DFT results

K₄ZnSeS₂ (P2₁, no. 4); HSE06 hybrid DFT; theoretical minimum vertical gap between the valence and conduction bands: 2.82 eV; crystallographic density D_x: 2.52 g/cm³; energy above the convex hull of competing phases: 102 meV per atom
bismuth iron chromium oxide (Bi₂FeCrO₆) (R3, no. 146); HSE06 hybrid DFT; theoretical minimum vertical gap between the valence and conduction bands: 2.78 eV; crystallographic density D_x: 8.44 g/cm³; vs experiment: Bi2FeCrO6 (alloy, R3c): band gap 2.7 eV (film, optical transmission)
PtSnO₄ (P2/c, no. 13); HSE06 hybrid DFT; theoretical minimum vertical gap between the valence and conduction bands: 2.45 eV
LiYMgWN₄ (Pna2₁, no. 33); r2SCAN meta-GGA; theoretical minimum vertical gap between the valence and conduction bands: 3.65 eV
TiFeRuSi (P4/nmm, no. 129); HSE06 hybrid DFT; theoretical minimum vertical gap between the valence and conduction bands: 1.24 eV
Cu₂BeSiO₄ (Pc, no. 7); HSE06 hybrid DFT; theoretical minimum vertical gap between the valence and conduction bands: 2.56 eV
NaLi2Al3(N3)3N3 (Pmn21); HSE06 hybrid DFT; theoretical minimum vertical gap between the valence and conduction bands: 4.18 eV
SrHgHfZrO₆ (Pc, no. 7); r2SCAN meta-GGA; theoretical minimum vertical gap between the valence and conduction bands: 2.29 eV
K₂Cu₃S₂Br (R3̄m, no. 166); HSE06 hybrid DFT; theoretical minimum vertical gap between the valence and conduction bands: 2.58 eV; theoretical band gap with SOC: 2.57 eV
silver metasilicate (Ag₂SiO₃) (P2₁/c, no. 14); HSE06 hybrid DFT; theoretical minimum vertical gap between the valence and conduction bands: 1.98 eV
HP3-silicon disulfide; HSE06+D3; theoretical minimum vertical gap between the valence and conduction bands: 3.94 eV; crystallographic density D_x: 2.45 g/cm³; vs experiment: SiS2 (Ibam): density 2020 kg/m³, or 2.02 g/cm³ (298 K)
CaGe(BF₄)Cl₃ (R3̄, no. 148); HSE06 hybrid DFT; theoretical minimum vertical gap between the valence and conduction bands: 5.11 eV
Ga₂Se₅ (I4/m, no. 87); HSE06 hybrid DFT; theoretical minimum vertical gap between the valence and conduction bands: 2.35 eV; theoretical band gap with SOC: 2.26 eV
Li₃ScTa₂Ir₃Ga₂As (Imm2, no. 44); HSE06 hybrid DFT; theoretical minimum vertical gap between the valence and conduction bands: 1.86 eV; theoretical band gap with SOC: 1.58 eV; crystallographic density D_x: 11.64 g/cm³; energy above the convex hull of competing phases: 95 meV per atom
W₂Si₃As₃Se₄ (P6̄, no. 174); r2SCAN+rVV10; theoretical minimum vertical gap between the valence and conduction bands: 1.13 eV
BONH₂ (P2₁/m, no. 11); HSE06+D3; theoretical minimum vertical gap between the valence and conduction bands: 6.90 eV; crystallographic density D_x: 1.61 g/cm³; energy above the convex hull of competing phases: 76 meV per atom
YAl₂N₃ (Cmc2₁, no. 36); HSE06 hybrid DFT; theoretical minimum vertical gap between the valence and conduction bands: 3.55 eV; theoretical band gap with SOC: 3.38 eV
SrHf(BO₃)₂ (R3̄, no. 148); r2SCAN meta-GGA; theoretical minimum vertical gap between the valence and conduction bands: 5.93 eV
calcium orthovanadate (Ca₃V₂O₈) (C2/c, no. 15); HSE06 hybrid DFT; theoretical minimum vertical gap between the valence and conduction bands: 5.25 eV; crystallographic density D_x: 3.52 g/cm³; energy above the convex hull of competing phases: -1 meV per atom; vs experiment: Ca3V2O8 (II, trigonal, R3c): density 3.172 g/cm³; Ca3V2O8 (R3c): optical gap 3.55 eV (powder, UV-vis diffuse reflectance onset)
cadmium tin nitride (CdSnN₂) (R3̄m, no. 166); HSE06 hybrid DFT; theoretical minimum vertical gap between the valence and conduction bands: 1.14 eV; theoretical band gap with SOC: 0.87 eV
monoclinic zinc diarsenide; HSE06 hybrid DFT; theoretical minimum vertical gap between the valence and conduction bands: 1.14 eV; vs experiment: band gap 0.9 eV (298 K)
Ba₃Gd₂W₂O₁₂ (Pn3̄m, no. 224); HSE06 hybrid DFT; theoretical minimum vertical gap between the valence and conduction bands: 3.84 eV; crystallographic density D_x: 7.23 g/cm³; energy above the convex hull of competing phases: 54 meV per atom
La₂Ti₄O₁₁ (P6₃, no. 173); HSE06 hybrid DFT; theoretical minimum vertical gap between the valence and conduction bands: 4.37 eV; theoretical band gap with SOC: 4.37 eV
SrAl₁₃Bi₃Sb₁₀Te (P3m1, no. 156); r2SCANh; theoretical minimum vertical gap between the valence and conduction bands: 1.35 eV; crystallographic density D_x: 4.70 g/cm³; energy above the convex hull of competing phases: 34 meV per atom